Simulation summary

We ran HSE06@PBE on a sheet of HSnPO3 and found that its IP is 6.88 eV.
When ZrHf2MoSi8 (No. 21) (on the lattice of ZrTi2MoSi8) is calculated with WC, the density of electronic states g(E) within roughly 0.4 eV on either side of the Fermi level is 0.279 states/eV per atom.
When ScBN2 (No. 187) is calculated with optB86b-vdW, the atomic volume is 10.9 Å³ per atom.
In experiments on Sb2Te3 (R-3m), the formation enthalpy is -13.9 kcal/mol, or -0.121 eV/atom (298 K, EMF). We ran MACE-MPA-0 (machine-learned potential) on Sb2Te3 (R-3m) (remark: doubtful: it includes the strain energy of another functional's geometry) and found that its ΔH_f is -0.15 eV/atom.
We ran DFT (PBEsol) on Ga2AlSb3 (No. 156) and found that its unit-cell parameter a is 4.340 angstrom, its c-axis length is 10.60 angstrom, its mass density is 5.104 g cm⁻³ and its average distance from each atom to its closest neighbor is 2.650 angstrom.
We ran DFT (PBEsol) on SnSi3Ge4 (No. 6) (remark: doubtful: it includes the strain energy of another functional's geometry) and found that its ΔH_f is 0.08 eV/atom.
When CdAl2SnO6 (No. 164) (+1.5% biaxial strain in the (0001) plane) is calculated with rev-vdW-DF2, the lowest optical phonon frequency at Γ (imaginary shown as negative) is 67.04 cm⁻¹.
We ran r²SCAN+rVV10 on molybdenum (No. 139) and found that its density of electronic states g(E) within roughly 0.4 eV on either side of the Fermi level is 0.816 states/eV per atom.
We ran DFT (r2SCAN) on CdI2-type silicon disulfide (No. 164) and found that its calculated energy gap is 1.63 eV.
We ran LAK on aluminum niobate (No. 115) and found that its atomic volume is 10.1 Å³ per atom.
When Li2Ag (No. 191) (on the lattice of Li2Pt) is calculated with WC, the ρ_0λ within the basal plane is 9.107 10⁻¹⁶ Ω m² and the product of resistivity and electron mean free path along the c direction is 8.884 10⁻¹⁶ Ω m².
Measurements on YZn (Pm-3m) find a volume of 22.90 Å³/atom (diffraction). We ran DFT (r2SCAN) on B2 YZn (Pm-3m) and found that its atomic volume is 22.6 Å³ per atom.
When Mn3S4 (Fd-3m) is calculated with PW91, the density of electronic states g(E) within roughly 0.4 eV on either side of the Fermi level is 0.644 states/eV per atom, the spin polarisation in the vicinity of the Fermi level is 49.14 % and the highest spin moment of any atom is 3.529 Bohr magnetons.
When La2Zr2O7 (Fd-3m) is measured, the volume is 14.35 Å³/atom (diffraction). We ran DFT (PBEsol) on lanthanum zirconate pyrochlore and found that its atomic volume is 14.0 Å³ per atom.
When KMnH3 (No. 221) is calculated with DFT (PBEsol) (remark: without LO-TO splitting), the maximum zone-center phonon frequency (no LO-TO splitting) is 1078 cm⁻¹.
When AgCuAl3 (P3m1) is calculated with EAM (force field) (remark: without LO-TO splitting), the maximum zone-center phonon frequency (no LO-TO splitting) is 288 cm⁻¹.
Experiment gives Li3In2 (R-3m) a formation enthalpy of -130.5 kJ/mol, or -0.2705 eV/atom (298 K, solution calorimetry in liquid tin). When Li3In2 (No. 166) is calculated with vdW-DF-C09, the ΔH_f is -0.32 eV/atom.
We ran WC on RuPt (P4/mmm) (+1.6% biaxial strain in the (001) plane) and found that its atomic volume is 14.5 Å³ per atom.
When CoAl5 (No. 167) is calculated with DFT (LDA), the density of electronic states g(E) within roughly 0.4 eV on either side of the Fermi level is 0.543 states/eV per atom, the G_Hill is 24.74 GPa, the VRH Young's modulus is 69.62 GPa, the C11 is 202.1 GPa, the C12 is 91.82 GPa and the C13 is 92.70 GPa.
When InGaN2 (No. 123) is calculated with DFT (PBE) (remark: doubtful), the density of electronic states g(E) within roughly 0.2 eV on either side of the Fermi level is 0.119 states/eV per atom.
We ran PBE+U on Gd2IrRh4B4 (No. 69) and found that its ΔH_f is -0.71 eV/atom.
We ran PBE+D3(BJ) on Rb2FBr (P4/mbm) (at 2 GPa) and found that its calculated energy gap is 4.18 eV.
In experiments on unstrained V3Si (Pm-3n), the density is 5.7 g/cm³ (298 K). We ran DFT (PBEsol) on A15 V3Si (Pm-3n) (+1% biaxial strain in the (001) plane) and found that its mass density is 5.921 g cm⁻³, its average distance from each atom to its closest neighbor is 2.373 angstrom, its minimum first-shell coordination distance d_min of Si is 2.593 angstrom, its maximum first-shell bond length around silicon is 2.615 angstrom and its strain perpendicular to the (001) plane is -1.134 %.
When Al5P3As2 (No. 119) is calculated with DFT (PBE), the hole eff. mass (directional harmonic avg.) is 0.298 m_e, the G_Hill is 44.11 GPa, the VRH Young's modulus is 111.0 GPa, the C11 is 144.0 GPa and the C12 is 29.56 GPa.